crystal, space group, system, theory, calculated bandgap energy [eV], experiment
BaCaPI, No. 25, -, DFT-r2SCAN, 0.86, -
SiSn, Cm, +3% biaxial strain in the (001) plane, DFT (LDA), 0.00, -
lithium bismuthate, No. 167, -, DFT-PBE, 0.63, LiBiO3 (Pccn): band gap 1.63 eV
HfTi2N3, C2/m, +1.5% biaxial strain in the (001) plane, DFT-PBEsol, 0.00, -
CrMoN2, No. 8, biaxially strained by -1.2% in the (100) plane, SCAN, 0.00, -
antiperovskite Sc3InN, No. 221, -, DFT-PBEsol, 0.00, -
disilicon hexabromide, No. 12, -, DFT (LDA), 3.79, -
Hf2SnO6, No. 164, 10 GPa, GW (G0W0 from PBEsol), 4.38, -
K2Au3, No. 71, biaxially strained by +3.6% in the (001) plane, DFT-PBEsol, 0.00, -
Sr2RuTaO6, No. 123, +0.75% uniaxial deformation along [110], DFT (LDA), 0.00, -
WMoS4, P-6m2, at 1 GPa, GW (G0W0 from LDA), 1.15, "WMoS4 (alloy, P63/mmc) at ambient pressure: band gap 1.4 eV (photoluminescence at ambient conditions)"
PbSi4C5, R3m, -, DFT-HSE06, 0.99, -